Relaxed structures from a DFT study of interstitial Mo in LaAlO3 (R-3c)

They can include metastable forms and reference structures, such as a clean host or a free molecule. Learned potentials proposed many of the starting structures, and made any amorphous part.

A periodic cell (Al16La16MoO48, charge +3, atomic moments summing to 2.9 μB), relaxed in r2SCAN with forces of up to 0.32 eV/Å left:
81
Lattice="-5.3688 3.0997 8.7405 -5.3688 -3.0997 -8.7405 0 -6.1993 8.7405" pbc="T T T"
La -5.34 -3.075 -5.398
Al -5.388 -6.162 -4.351
O -5.214 -4.577 -3.269
O -4.087 -2.09 -3.266
O -6.744 -2.329 -3.201
Al -5.374 -3.08 -2.179
La -2.464 -1.336 -1.413
O -3.786 -3.709 -1.207
La -5.376 -6.217 -1.113
O -6.683 -4.051 -1.084
La -8.109 -1.547 -1.125
O -5.423 -1.743 -0.85
Al -5.371 -0.038 -0.032
Mo -3.995 -2.698 0.489
O -3.784 -0.759 0.881
O -5.182 -7.592 0.956
O -4.092 -4.946 1.009
O -8.244 -3.055 1.007
O -6.867 -5.564 1.114
O -2.218 -3.116 1.123
O -9.354 -0.705 1.052
O -6.676 -0.743 1.249
O -1.224 -0.589 1.28
La -6.129 -3.373 1.453
Al -5.413 -6.24 2.196
Al -8.175 -1.455 2.236
Al -2.521 -1.434 2.284
O -4.111 -2.424 2.811
O -6.673 -7.171 3.218
O -3.958 -6.833 3.174
La -2.669 -4.619 3.217
O -9.497 -2.346 3.199
O -8.206 -0.001 3.347
La -5.376 0.006 3.28
La -8.259 -4.735 3.365
O -5.591 -4.731 3.363
O -6.878 -2.329 3.399
O -1.404 -2.251 3.44
O -2.859 -0.035 3.369
Al -5.403 -3.118 4.391
Al -2.692 1.533 4.378
O -2.505 -6.124 5.336
O -3.949 -3.843 5.281
O -5.19 -1.497 5.265
La -5.399 -6.179 5.407
O -7.946 -6.141 5.357
O -9.361 -3.889 5.393
La -8.043 -1.567 5.448
O -6.723 0.724 5.431
La -2.655 -1.533 5.511
O -4.049 0.929 5.533
O -6.654 -3.786 5.616
O -1.283 -3.767 5.571
Al -2.681 -4.612 6.477
Al -5.338 -0.047 6.512
Al -8.057 -4.675 6.556
O -4.094 -5.533 7.416
O -9.429 -5.561 7.498
O -6.603 -1.025 7.523
La -5.34 -3.185 7.635
O -3.998 -0.797 7.565
O -6.749 -5.525 7.668
O -1.36 -5.403 7.676
O -8.22 -3.206 7.7
O -2.838 -3.191 7.654
O -5.458 1.48 7.722
Al -7.888 -1.71 8.644
Al -2.8 -1.659 8.655
Al -10.706 -6.163 8.752
La -8.028 -4.729 9.818
O -5.212 -4.707 9.759
La -2.671 -4.655 9.822
O -6.761 -2.512 9.796
O -4.11 -2.276 9.829
La -5.285 -0.003 9.797
Al -5.391 -3.153 10.884
O -6.669 -4.031 11.926
O -4.01 -3.833 12.007
O -5.493 -1.576 12.032
Al -8.055 -4.608 13.032
La -5.332 -3.076 14.147

A periodic cell (Al16La16MoO48, charge +5, atomic moments summing to 1 μB), relaxed in r2SCAN with forces of up to 0.20 eV/Å left:
81
Lattice="-5.3688 3.0997 8.7405 -5.3688 -3.0997 -8.7405 0 -6.1993 8.7405" pbc="T T T"
La -5.318 -3.09 -5.399
O -5.273 -4.573 -3.296
O -4.089 -2.12 -3.261
O -6.745 -2.283 -3.128
Al -5.385 -3.102 -2.197
La -2.409 -1.318 -1.443
O -3.784 -3.716 -1.189
La -5.397 -6.244 -1.136
La -8.16 -1.556 -1.111
O -6.653 -4.029 -1.046
O -5.245 -1.792 -0.779
Al -5.338 -9.25 0.022
Al -5.385 -0.011 -0.018
Mo -3.974 -2.675 0.463
O -2.187 -2.831 0.723
O -5.179 -7.542 0.945
O -3.812 -0.768 0.905
O -3.999 -4.694 0.997
O -8.258 -3.056 1.008
O -9.376 -0.686 1.099
O -6.856 -5.556 1.159
O -6.665 -0.779 1.23
O -1.255 -0.486 1.287
La -6.156 -3.407 1.509
Al -8.166 -1.46 2.231
Al -5.483 -6.304 2.27
Al -2.499 -1.375 2.275
O -4.002 -2.511 2.567
O -6.701 -7.217 3.248
O -3.979 -6.856 3.164
O -9.472 -2.355 3.222
La -2.659 -4.65 3.259
O -1.389 -2.337 3.301
La -5.395 0.028 3.297
La -8.288 -4.758 3.401
O -5.589 -4.751 3.394
O -6.85 -2.355 3.407
O -2.86 -0.092 3.444
O -8.171 -0.01 3.35
Al -2.694 -7.71 4.289
Al -0.024 -3.077 4.382
Al -2.707 1.516 4.402
Al -5.474 -3.166 4.476
O -5.174 -1.506 5.215
O -2.54 -6.116 5.323
O -3.975 -3.827 5.303
La -5.41 -6.201 5.442
O -7.991 -6.138 5.352
O -9.385 -3.864 5.446
La -8.066 -1.568 5.414
O -6.71 0.743 5.422
O -1.32 -3.757 5.531
La -2.656 -1.542 5.519
O -4.057 0.921 5.55
O -6.69 -3.794 5.661
Al -2.687 -4.609 6.475
Al -5.336 -0.063 6.504
Al -8.072 -4.691 6.579
O -4.086 -5.531 7.45
O -6.613 -1.079 7.44
O -9.427 -5.577 7.522
O -6.745 -5.601 7.643
O -1.337 -5.4 7.639
La -5.315 -3.187 7.646
O -4 -0.837 7.55
O -2.797 -3.193 7.67
O -8.225 -3.255 7.774
O -5.435 1.455 7.756
Al -7.863 -1.724 8.584
Al -2.793 -1.651 8.659
O -5.274 -4.68 9.745
La -8.035 -4.735 9.829
La -2.695 -4.622 9.813
O -6.763 -2.362 9.843
O -4.103 -2.287 9.83
La -5.268 -0.029 9.841
Al -5.397 -3.142 10.895
O -6.697 -4.004 11.914
O -4.023 -3.887 11.99
O -5.448 -1.6 12.064
La -5.325 -3.081 14.151

A periodic cell (Al16La16MoO48, charge +5, atomic moments summing to 0.9 μB), relaxed in r2SCAN with forces of up to 0.12 eV/Å left:
81
Lattice="-5.3688 3.0997 8.7405 -5.3688 -3.0997 -8.7405 0 -6.1993 8.7405" pbc="T T T"
La -5.375 -3.06 -5.495
O -4.023 -2.393 -3.378
O -6.714 -2.348 -3.394
O -5.456 -4.684 -3.18
Al -5.378 -3.042 -2.257
O -5.394 -1.436 -1.275
La -5.289 -6.204 -1.164
La -2.705 -1.627 -1.244
La -8.078 -1.413 -1.165
O -4.056 -3.777 -1.077
O -6.718 -3.702 -1.079
Al -2.705 -4.627 -0.017
O -4.028 -0.88 0.931
O -1.368 -0.889 0.947
O -4.075 -5.479 0.997
O -9.406 -0.888 0.985
O -6.722 -0.918 0.993
O -6.808 -5.633 1.125
La -5.279 -3.036 1.086
O -5.399 -7.85 1.182
O -8.081 -3.224 1.239
O -2.713 -3.183 1.19
Al -5.313 -6.187 2.171
Al -2.705 -1.573 2.162
Al -8.074 -1.418 2.162
O -5.428 -4.516 3.138
O -2.696 0.096 3.099
O -8.064 0.167 3.088
La -5.403 0.038 3.242
O -4.074 -6.863 3.321
O -6.803 -6.821 3.283
La -2.707 -4.638 3.259
O -9.404 -2.156 3.345
O -4.068 -2.192 3.268
O -1.363 -2.22 3.278
O -6.757 -2.166 3.362
La -8.067 -4.117 3.613
Al -2.705 -7.707 4.309
Al -5.33 -3.033 4.357
Al -0.074 -3.035 4.356
Al -2.702 1.539 4.405
La -2.704 -1.497 5.303
O -6.731 0.733 5.349
La -5.368 -6.167 5.434
O -4.016 -3.896 5.355
O -1.367 -3.926 5.362
O -4.038 0.724 5.359
O -2.717 -6.263 5.506
O -8.085 -6.203 5.533
O -6.695 -3.871 5.468
O -9.432 -3.843 5.465
La -8.069 -1.398 5.515
O -5.343 -1.585 5.565
Al -2.704 -4.657 6.417
Al -5.401 0.059 6.484
Al -8.074 -4.624 6.592
O -8.065 -2.996 7.548
O -2.689 -2.992 7.511
O -5.362 1.662 7.466
O -4.078 -5.317 7.596
O -1.35 -5.346 7.598
La -5.496 -3.105 7.577
O -9.41 -5.312 7.687
O -6.756 -5.334 7.692
O -6.749 -0.652 7.652
O -4.092 -0.628 7.68
Al -10.7 -6.21 8.687
Al -5.452 -6.211 8.688
Mo -2.707 -1.489 8.664
La -2.707 -5.156 9.462
O -6.688 -2.357 9.729
La -8.075 -4.604 9.805
La -5.494 0.062 9.826
O -5.398 -4.751 9.922
O -3.968 -2.552 9.856
Al -5.468 -3.084 10.908
Al -2.708 -3.147 10.978
O -5.33 -1.419 11.878
O -3.983 -3.748 12.017
O -6.723 -3.74 12.053
La -5.407 -3.063 14.174

A periodic cell (Al16La16MoO48, charge +4, atomic moments summing to 1.8 μB), relaxed in r2SCAN with forces of up to 0.12 eV/Å left:
81
Lattice="-5.3688 3.0997 8.7405 -5.3688 -3.0997 -8.7405 0 -6.1993 8.7405" pbc="T T T"
La -5.386 -3.065 -5.497
O -6.711 -2.368 -3.407
O -4.026 -2.401 -3.383
O -5.455 -4.701 -3.168
Al -5.389 -3.046 -2.253
O -5.398 -1.424 -1.286
La -5.332 -6.193 -1.165
La -2.704 -1.629 -1.24
O -4.06 -3.767 -1.071
O -6.731 -3.666 -1.102
La -8.078 -1.446 -1.145
Al -2.705 -4.627 -0.02
O -4.028 -0.887 0.917
O -1.367 -0.896 0.935
O -4.08 -5.491 0.987
O -9.408 -0.87 0.983
O -6.716 -0.895 0.997
La -5.322 -3.036 1.065
O -5.405 -7.859 1.199
O -6.818 -5.689 1.154
O -2.714 -3.192 1.196
O -8.076 -3.164 1.308
Al -5.315 -6.187 2.173
Al -2.704 -1.57 2.156
Al -8.073 -1.423 2.156
O -5.438 -4.499 3.109
O -2.697 0.121 3.071
O -8.067 0.18 3.076
La -2.707 -4.625 3.244
La -5.394 0.033 3.241
O -6.795 -6.814 3.329
O -4.074 -6.848 3.328
O -4.069 -2.177 3.27
O -1.365 -2.206 3.284
O -9.41 -2.13 3.369
O -6.754 -2.137 3.391
La -8.066 -4.1 3.582
Al -2.705 -7.706 4.308
Al -5.332 -3.033 4.349
Al -0.073 -3.034 4.348
Al -2.702 1.53 4.424
O -1.36 -3.955 5.326
O -4.023 -3.93 5.314
La -2.705 -1.506 5.345
O -6.727 0.721 5.341
O -4.04 0.705 5.348
La -5.376 -6.163 5.439
O -2.715 -6.277 5.519
O -9.433 -3.856 5.456
O -6.692 -3.884 5.46
La -8.071 -1.407 5.521
O -8.086 -6.228 5.571
O -5.341 -1.604 5.577
Al -2.704 -4.646 6.405
Al -5.39 0.053 6.488
Al -8.074 -4.621 6.592
O -2.696 -3.04 7.44
O -8.064 -2.981 7.532
O -5.363 1.677 7.452
O -1.342 -5.353 7.59
O -4.086 -5.328 7.585
La -5.453 -3.089 7.575
O -9.416 -5.287 7.698
O -6.753 -5.311 7.706
O -6.747 -0.642 7.656
O -4.083 -0.586 7.663
Al -10.701 -6.205 8.686
Al -5.45 -6.205 8.686
Mo -2.704 -1.514 8.697
La -2.707 -5.139 9.431
O -6.68 -2.365 9.717
La -8.075 -4.605 9.794
La -5.45 0.061 9.805
O -5.387 -4.757 9.937
O -3.955 -2.598 9.889
Al -5.465 -3.083 10.91
Al -2.708 -3.183 11.018
O -5.323 -1.403 11.852
O -6.724 -3.727 12.055
O -3.992 -3.741 12.061
La -5.399 -3.061 14.178

A periodic cell (Al16La16MoO48, charge +6), relaxed in r2SCAN with forces of up to 0.15 eV/Å left:
81
Lattice="-5.3688 3.0997 8.7405 -5.3688 -3.0997 -8.7405 0 -6.1993 8.7405" pbc="T T T"
La -5.368 -3.048 -5.502
O -6.729 -2.361 -3.353
O -4.023 -2.382 -3.38
O -5.468 -4.678 -3.175
Al -5.352 -3.037 -2.273
O -5.413 -1.465 -1.253
La -5.269 -6.231 -1.163
La -2.705 -1.622 -1.243
La -8.077 -1.348 -1.168
O -4.064 -3.783 -1.083
O -6.714 -3.78 -1.02
Al -2.706 -4.625 -0.019
O -4.03 -0.868 0.943
O -4.083 -5.462 1.002
O -9.406 -0.864 0.999
O -6.723 -0.895 1.004
O -1.371 -0.872 0.957
O -6.837 -5.585 1.116
La -5.255 -3.021 1.12
O -5.411 -7.823 1.151
O -8.082 -3.205 1.203
O -2.713 -3.168 1.176
Al -5.314 -6.183 2.169
Al -2.705 -1.566 2.158
Al -8.074 -1.402 2.168
O -2.696 0.081 3.123
O -8.061 0.168 3.099
O -5.436 -4.526 3.151
La -5.41 0.047 3.234
O -4.076 -6.872 3.31
O -6.803 -6.839 3.261
La -2.706 -4.65 3.255
O -9.405 -2.162 3.339
O -4.069 -2.203 3.262
O -1.361 -2.23 3.271
O -6.754 -2.17 3.354
La -8.067 -4.113 3.608
Al -2.704 -7.705 4.307
Al -5.335 -3.034 4.366
Al -0.071 -3.037 4.364
Al -2.703 1.529 4.41
La -2.705 -1.516 5.253
O -6.729 0.743 5.349
La -5.361 -6.166 5.425
O -4.015 -3.892 5.361
O -1.369 -3.921 5.369
O -4.023 0.712 5.401
O -2.718 -6.259 5.49
O -8.083 -6.196 5.51
O -6.699 -3.864 5.469
O -9.428 -3.837 5.465
La -8.068 -1.4 5.509
O -5.331 -1.581 5.57
Al -2.704 -4.669 6.411
Al -5.426 0.062 6.469
Al -8.075 -4.618 6.577
O -2.687 -2.988 7.524
O -5.341 1.629 7.49
O -1.352 -5.364 7.592
O -4.074 -5.333 7.591
La -5.515 -3.132 7.576
O -8.065 -3.008 7.56
O -6.74 -0.66 7.648
O -9.405 -5.335 7.67
O -6.757 -5.35 7.676
O -4.091 -0.711 7.735
Mo -2.705 -1.457 8.626
Al -10.704 -6.214 8.687
Al -5.447 -6.214 8.688
La -2.705 -5.153 9.469
O -6.684 -2.342 9.733
La -8.078 -4.593 9.813
O -3.946 -2.506 9.846
O -5.39 -4.725 9.894
La -5.515 0.077 9.858
Al -5.469 -3.077 10.906
Al -2.712 -3.143 10.977
O -5.322 -1.428 11.891
O -3.985 -3.765 11.995
O -6.721 -3.748 12.041
La -5.413 -3.063 14.163

A periodic cell (Al40La40MoO120, charge +4, atomic moments summing to 1.8 μB), relaxed in r2SCAN:
201
Lattice="-2.6844 -4.6495 13.1107 8.0532 7.7492 8.7405 -13.4219 1.5498 4.3702" pbc="T T T"
O -2.787 0.063 3.171
La 0.003 0 3.297
O -1.313 2.313 3.327
O 1.376 2.477 3.351
Al -8.066 1.543 4.354
Al -2.691 1.553 4.358
O -6.766 0.613 5.372
O -1.39 0.614 5.396
O -9.449 0.772 5.398
O -4.084 0.794 5.39
O 1.306 0.778 5.401
La -5.388 3.065 5.415
La 0.008 3.107 5.468
O -7.963 3.016 5.551
O -2.594 3.028 5.551
O 2.784 3.019 5.558
Al -5.403 0.02 6.516
Al 0.034 0.016 6.52
Al 2.686 4.64 6.547
O -10.848 1.618 7.531
O -5.496 1.638 7.51
O -0.104 1.609 7.538
O -1.267 -0.778 7.647
La -8.071 1.55 7.622
La -2.693 1.633 7.592
La 5.355 6.157 7.636
O -6.678 -0.777 7.674
O -9.367 -0.634 7.7
O -4.033 -0.534 7.683
O -9.38 3.85 7.659
O -3.999 3.869 7.671
O 1.37 3.872 7.676
O -6.696 4.013 7.702
O -1.314 3.997 7.696
O 4.053 4.016 7.703
Mo -2.665 -1.551 8.714
Al -10.742 3.095 8.733
Al -5.381 3.082 8.729
Al 0.002 3.096 8.73
O -4.059 2.151 9.738
O 1.314 2.174 9.749
O -1.362 6.787 9.741
O -4.046 6.881 9.73
La -10.728 0.003 9.811
La -5.462 0.06 9.827
La 0.091 0.058 9.846
O -9.433 2.171 9.757
O -6.749 2.288 9.772
O -1.368 2.311 9.788
La -8.069 4.618 9.808
La 2.68 4.648 9.815
La -2.68 4.654 9.806
O 3.992 6.827 9.757
O 1.309 6.967 9.775
O 6.657 6.97 9.782
O -1.431 -2.716 9.886
O -13.325 -0.077 9.93
O -7.963 -0.089 9.934
O -5.28 4.529 9.942
O 0.098 4.561 9.934
O -3.919 -2.482 10.005
O -2.563 -0.061 10.022
Al -8.073 1.549 10.919
Al 2.687 1.558 10.911
Al -2.688 1.654 10.915
Al -5.374 6.123 10.934
Al 0.003 6.191 10.909
Al 5.359 6.193 10.897
Al -2.658 -3.225 11.056
O -10.83 -1.483 11.896
O -5.437 -1.457 11.912
O -0.152 -1.459 11.896
O -8.152 3.17 11.898
O -2.784 3.22 11.887
O 2.571 3.174 11.895
O -5.476 7.819 11.861
O -0.109 7.829 11.883
La -8.083 -1.54 12.026
O 1.356 0.78 12.025
La -10.727 3.107 12.001
La -5.39 3.108 12.027
La 0.009 3.135 12.021
O -6.695 5.418 12.037
O 4.059 5.421 12.039
La -2.67 7.709 12.008
La 2.666 7.742 11.996
O -3.943 -3.714 12.119
O -9.359 0.766 12.059
O -12.04 0.925 12.061
O -6.685 0.928 12.059
O -4.013 0.859 12.091
O -1.344 0.965 12.14
O -1.315 5.448 12.055
O -4.004 5.579 12.081
O 1.366 5.572 12.077
La -2.686 -1.023 12.35
Al -10.745 0 13.094
Al -5.444 0.034 13.127
Al 0.048 0.031 13.125
Al -8.064 4.646 13.094
Al 2.682 4.648 13.083
Al -2.69 4.666 13.097
Al -5.379 9.224 13.208
O -9.465 -0.936 14.136
O -12.173 -0.772 14.114
O -6.779 -0.772 14.138
O -6.751 3.743 14.13
O -1.372 3.74 14.131
O 3.987 3.707 14.093
O -9.431 3.867 14.15
La 5.351 6.214 14.082
O -4.066 8.355 14.13
La -5.399 -3.091 14.244
O -4.089 -0.864 14.203
O -1.366 -0.715 14.229
La 2.683 1.53 14.17
La -8.077 1.563 14.193
O -4.063 3.873 14.156
O 1.32 3.891 14.174
La -5.378 6.166 14.209
La -0.021 6.207 14.185
O -7.963 -3.176 14.292
O -2.583 -3.16 14.326
O -10.671 1.467 14.3
O -5.309 1.491 14.305
O 0.134 1.49 14.304
La -2.708 1.689 14.322
O -7.963 6.125 14.286
O -2.598 6.122 14.302
O 2.798 6.123 14.297
Al -13.334 -1.575 15.295
Al -8.068 -1.549 15.28
Al -5.392 3.103 15.291
Al 0 3.099 15.287
Al -2.691 7.743 15.286
Al -2.691 -1.556 15.372
O -8.163 0.068 16.267
O -2.786 0.073 16.314
La -8.061 4.642 16.34
La 2.593 4.62 16.304
O 5.21 4.633 16.261
O -5.471 4.719 16.281
O -0.082 4.72 16.279
O -14.801 -2.316 16.434
O -9.369 -2.328 16.418
O -6.67 -2.174 16.415
La -10.713 -0.002 16.385
La -5.379 0.01 16.391
La -0.016 -0.005 16.39
O -6.679 2.315 16.413
O -1.315 2.323 16.413
O -9.378 2.459 16.428
O -3.987 2.476 16.435
La -2.682 4.684 16.397
O -3.993 6.962 16.424
O -6.681 7.124 16.433
O -12.068 -2.17 16.46
O 1.365 2.479 16.455
Al -8.055 1.545 17.44
Al 2.617 1.498 17.44
Al -2.685 1.546 17.492
Al -5.374 6.199 17.464
Al 0.001 6.198 17.465
O -12.115 0.608 18.474
O -6.757 0.615 18.499
O -1.367 0.635 18.509
O -9.432 0.768 18.521
O -4.063 0.777 18.52
O 1.312 0.758 18.528
La -5.358 3.073 18.537
O -4.067 5.272 18.517
O 1.378 5.286 18.471
O -6.755 5.447 18.518
O -1.355 5.409 18.521
La -13.419 -1.547 18.602
O -7.947 3.01 18.616
La -0.023 3.083 18.563
O -2.583 3.021 18.668
O 2.82 2.993 18.661
Al -8.057 4.61 19.535
Al -10.761 -0.015 19.647
Al -5.353 -0.001 19.641
Al -2.662 4.632 19.65
Al 2.611 4.631 19.683
La -8.041 1.389 20.621
O -10.887 1.599 20.627
O -5.439 1.603 20.623
O -0.084 1.621 20.64
La -2.661 1.526 20.746
O -9.385 3.785 20.689
O -6.652 3.962 20.734
La -5.272 6.138 20.68
O -3.974 3.873 20.791
O 1.401 3.865 20.804
O -1.29 4.019 20.806
Al -5.299 3.048 21.816
Al 0.007 3.089 21.84
La -8.083 4.112 22.558
O -9.41 2.129 22.804
La -2.655 4.613 22.925
O -5.26 4.511 23.057

A periodic cell (Al40La40MoO120, charge +2, atomic moments summing to 3.8 μB), relaxed in r2SCAN:
201
Lattice="-2.6844 -4.6495 13.1107 8.0532 7.7492 8.7405 -13.4219 1.5498 4.3702" pbc="T T T"
O 1.43 2.413 3.226
La -5.382 0.012 3.313
O -2.773 -0.024 3.345
La 0.024 0.011 3.298
O -1.25 2.186 3.29
Al -2.684 1.55 4.372
Al -8.053 1.551 4.378
O -4.124 0.915 5.446
O -2.579 3.119 5.423
La -0.026 3.089 5.442
O 2.772 3.123 5.397
La -2.673 -1.539 5.489
O -6.805 0.662 5.499
O -1.43 0.687 5.516
O -9.486 0.91 5.452
O 1.249 0.913 5.451
La -5.368 3.102 5.465
Al 2.633 4.612 6.469
Al -10.735 0.004 6.569
Al -5.375 0.005 6.559
Al 0 0.002 6.56
O 4.115 3.82 7.509
O -9.305 -0.669 7.612
O -3.935 -0.66 7.608
La -8.054 1.547 7.647
La -2.702 1.544 7.64
O -6.617 3.987 7.614
O -1.264 3.961 7.59
O -6.625 -0.91 7.664
O -1.257 -0.915 7.656
O -10.844 1.531 7.689
O -5.494 1.537 7.668
O -0.115 1.518 7.68
O -9.298 3.734 7.666
O -3.937 3.739 7.659
O 1.417 3.744 7.687
Al -8.062 -1.543 8.742
Al -2.689 -1.53 8.739
Al -10.738 3.099 8.74
Al -5.37 3.098 8.734
Al -0.071 3.059 8.709
Mo 4.026 5.424 8.741
O -4.12 -2.15 9.815
O -13.299 0.017 9.817
La -10.734 0.009 9.834
O -7.945 0.026 9.805
La -5.383 0.024 9.823
O -2.562 0.012 9.813
La -0.014 -0.019 9.836
O -1.464 2.435 9.802
O -6.805 2.461 9.815
La -8.041 4.637 9.799
O -5.247 4.648 9.809
La -2.685 4.64 9.828
O -0.038 4.65 9.839
O 1.245 7.087 9.827
O 6.636 7.104 9.795
O -1.423 -2.417 9.864
O -9.489 2.247 9.894
O -4.13 2.213 9.871
O 1.203 2.211 9.918
O -1.439 6.892 9.878
O 3.937 7.028 9.973
La 2.222 4.352 10.213
Al -5.374 -3.017 10.9
Al -8.052 1.547 10.926
Al -2.7 1.537 10.914
Al -5.301 6.154 10.897
Al -0.068 6.244 10.955
Al 5.42 6.236 11.013
O -3.889 -3.762 11.934
O -10.861 -1.563 12.044
O -0.124 -1.562 12.039
La -13.389 -1.532 11.992
La -8.061 -1.521 12.012
La -2.672 -1.531 12.018
O -9.311 0.638 12.031
O -3.94 0.644 12.03
O 1.435 0.6 12.038
O -11.995 0.874 11.985
O -6.617 0.86 11.973
O -1.262 0.867 11.989
La -10.739 3.086 12.017
La -5.354 3.076 12.015
O -2.782 3.077 12.041
O -6.615 5.311 12.026
O 4.09 5.279 12.027
O -3.93 5.506 11.975
O -5.332 7.749 12.014
La -2.684 7.759 12.026
O -0.122 7.75 12.043
O -5.479 -1.566 12.052
O -8.139 3.042 12.064
La -0.148 3.043 12.135
O 2.518 3.03 12.123
O -1.282 5.316 12.064
O 1.359 5.52 12.059
Al -10.741 0.001 13.114
Al -5.366 -0.002 13.109
Al 0.004 -0.02 13.113
Al -8.003 4.552 13.107
Al -2.703 4.657 13.122
Al 2.684 4.655 13.195
La -10.754 -3.077 14.208
La -5.368 -3.087 14.207
O -2.569 -3.069 14.172
O -7.968 -3.043 14.158
O -9.49 -0.86 14.249
O -4.112 -0.875 14.237
O -12.167 -0.644 14.193
O -6.797 -0.639 14.191
O -1.428 -0.635 14.196
La -8.047 1.521 14.21
La -2.718 1.532 14.229
La 2.684 1.534 14.203
O -10.628 1.566 14.171
O -5.246 1.563 14.179
O 0.121 1.567 14.174
O -6.795 3.751 14.243
O -1.438 3.762 14.244
O 3.94 3.772 14.243
O -9.501 4.005 14.21
O -4.123 4.008 14.186
O 1.246 4.024 14.234
O -7.881 6.178 14.229
La -5.336 6.204 14.21
O -2.592 6.216 14.196
La -0.021 6.205 14.225
O 2.814 6.222 14.192
O -4.105 8.438 14.262
Al -2.685 -1.552 15.293
Al -13.407 -1.537 15.309
Al -8.056 -1.548 15.296
Al -10.734 3.016 15.323
Al -5.369 3.096 15.297
Al -0.002 3.1 15.32
O -6.619 -2.248 16.329
O -9.302 -2.462 16.408
O -14.643 -2.435 16.421
O -11.977 -2.213 16.351
La -10.724 -0.024 16.399
O -8.162 -0.026 16.417
La -5.374 -0.009 16.388
O -2.807 -0.018 16.406
La -0.012 -0.011 16.363
O -6.617 2.178 16.397
O -1.251 2.179 16.403
O -9.302 2.414 16.357
O -3.934 2.437 16.355
O 1.428 2.427 16.35
La -8.05 4.638 16.4
O -5.5 4.638 16.404
O -0.138 4.629 16.43
O 5.247 4.632 16.418
La -2.687 4.652 16.404
La 2.685 4.665 16.389
O -3.937 6.84 16.411
O -6.608 7.085 16.363
Al 2.684 1.544 17.398
Al -16.036 -3.059 17.513
Al -8.045 1.543 17.48
Al -2.687 1.548 17.479
Al -5.366 6.2 17.484
O -7.916 3.12 18.532
O 2.851 3.169 18.47
La -13.405 -1.545 18.584
O -10.613 -1.537 18.555
O -12.172 0.66 18.615
O -6.801 0.669 18.611
O -1.445 0.664 18.601
O -9.482 0.909 18.559
O -4.116 0.909 18.552
O 1.279 0.92 18.566
La -5.366 3.097 18.561
O -2.554 3.11 18.559
La -0.003 3.11 18.564
O -4.12 5.311 18.609
O 1.248 5.334 18.605
O -6.803 5.571 18.559
O -1.437 5.57 18.566
Al -8.051 4.649 19.643
Al -10.732 -0.005 19.664
Al -5.372 -0.005 19.654
Al -2.685 4.653 19.666
La 3.146 1.846 20.38
La -8.032 1.544 20.738
O -0.173 1.571 20.734
O -9.3 3.725 20.729
O -6.616 3.987 20.72
O -1.259 3.997 20.72
O -10.867 1.526 20.771
O -5.461 1.533 20.766
La -2.718 1.544 20.754
O -3.93 3.74 20.777
O 1.448 3.744 20.754
Al -5.351 3.091 21.841
Al -0.051 3.197 21.856
La -7.906 4.705 22.828
O -9.413 2.228 22.904
O -6.772 2.433 22.899
O -5.272 4.671 22.922
